Formula  Space group  System  Method  Remark  Result  lab value
Co1 P1 W1  No. 62  -1% uniaxial deformation along [010]  r²SCAN  -  lattice parameter a 5.785 Å; b-axis lattice constant 3.691 Å; lattice constant c 6.698 Å; density 12.71 g/cm3; average distance from each atom to its closest neighbor 2.238 Å; smallest first-neighbour distance of cobalt 2.174 Å  -
Al1 Co2 Fe1  No. 63  -  GGA-PBE  -  density of states within about 0.4 eV of the Fermi energy 0.457 states/eV per atom; spin polarisation near the Fermi level 1.23 %; maximum spin magnetic moment on a single atom 2.742 Bohr magnetons  CoFe0.5Al0.5 (Pm-3m): ordered moment = 2.68 μB (film, 10 nm, for Fe, 300 K, XMCD sum rules)
RuCoNiSi6  Imm2  -  RPBE  -  volume 14.1 Å³/atom  -
Ni8 P2 Tm1  No. 12  -  GGA-PBE  -  formation enthalpy -0.54 eV per atom  -
Co1 Mn15  No. 221  -  PET-OMat-S (machine-learned potential)  -  elastic constant C11 137.4 GPa; elastic constant C12 138.8 GPa; elastic constant C44 115.3 GPa  -
Fe1 Ni3  No. 139  biaxial ε_∥ = +2.4%, (001) plane  GGA-PBE  -  calculated band gap 0.00 eV  -
Cu1 Mg1 P1  No. 62  +5.4% shear deformation between [001] and [010]  GGA-PBE  -  average distance from each atom to its closest neighbor 2.470 Å; smallest first-neighbour distance of copper 2.407 Å; longest Cu–X distance (X = first-shell neighbor) 2.500 Å  -
hafnium(IV) silicate (HfSiO4)  No. 3  -2.25% strain along the [010] axis, no transverse cell relaxation  r²SCAN  -  average distance from each atom to its closest neighbor 1.694 Å; smallest first-neighbour distance of silicon 1.606 Å; longest Si–X distance (X = first-shell neighbor) 1.621 Å  -
ordered Hf0.5Zr0.5C  No. 123  -1.2% uniaxial deformation along [001]  GGA-PBEsol  -  lowest Γ-point phonon frequency excluding acoustic modes (imaginary reported as negative) 190.0 1/cm  -
As1 Bi7 Se4  No. 156  +3% shear deformation between [1-100] and [0001]  PBE+D3(BJ)  doubtful  elastic strain energy 0.950 meV per atom  -
Bi1 In1 Sb2 Te6  -  2D sheet  GGA-PBEsol  -  calculated band gap 0.33 eV  -
Ag1 Au1 Sb2  No. 65  at a pressure of 3 GPa  LDA  -  lattice parameter a 3.054 Å; b-axis lattice constant 5.535 Å; lattice constant c 9.854 Å; density 10.93 g/cm3; average distance from each atom to its closest neighbor 2.893 Å; smallest first-neighbour distance of antimony 2.888 Å  -
Al2 As1 In2 N3  No. 6  -  PET-MAD-S 1.6 (machine-learned potential)  -  volume 15.4 Å³/atom  -
Cd1 N2 Si1  No. 160  -  MACE-MPA-0+D3(BJ) (machine-learned potential)  -  volume 12.2 Å³/atom  -
zinc-blende ScN  F-43m  -  GGA-PBEsol  -  average high-frequency dielectric constant 6.752; orientationally averaged refractive index in the long-wavelength limit 2.598; optical anisotropy Δn (n_e − n_o) 0.000  ScN (Fm-3m): electronic permittivity = 8.3 (film, spectroscopic ellipsometry), refractive index = 2.46
Be1 C1 Si1 Te1  -  2D sheet  GGA-PBE  doubtful: the gap is so narrow that the bands may be crossed or inverted  calculated band gap 0.10 eV  -
aluminum orthoniobate (AlNbO4)  No. 60  biaxial ε_∥ = -1.2%, (001) plane  r²SCAN  -  effective mass of electrons 1.21 mₑ  -
Al1 Cd1 Ga1 Se4  No. 82  -  GGA-PBEsol  without LO-TO splitting  ω_max(Γ) 367 1/cm  -
rutile germanium oxide  -  +3.38% shear deformation between [110] and [001]  LDA  -  calculated band gap 1.31 eV  unstrained GeO2 (rutile, P42/mnm): band gap = 4.68 eV (10 K, optical absorption)
titanium orthosilicate (TiSiO4)  No. 82  -  MACE-MPA-0+D3(BJ) (machine-learned potential)  -  elastic constant C44 3.78 GPa; Poisson's ratio (Hill) 0.206; polycrystalline P-wave velocity 3.640 km s⁻¹; aggregate shear-wave velocity V_S 2.215 km s⁻¹; θ_D from elastic constants 278.8 K  -
Cr1 Mn4 O7 Sr1  No. 36  -  r²SCAN  -  total magnetic moment per atom 0.17 μ_B/atom  -
C1 Ge1 K4 S6  No. 189  -  GGA-PBE  -  static dielectric constant 7.0  -
cadmium metastannate (CdSnO3)  No. 155  (0001) biaxial strain, ε_∥ = +3%, ε_⊥ = 0  GGA-PBEsol  doubtful  elastic strain energy 26.14 meV per atom  -
ordered In0.25Ga0.75Te  No. 156  -  PBE+D3(BJ)  -  volume 31.2 Å³/atom  -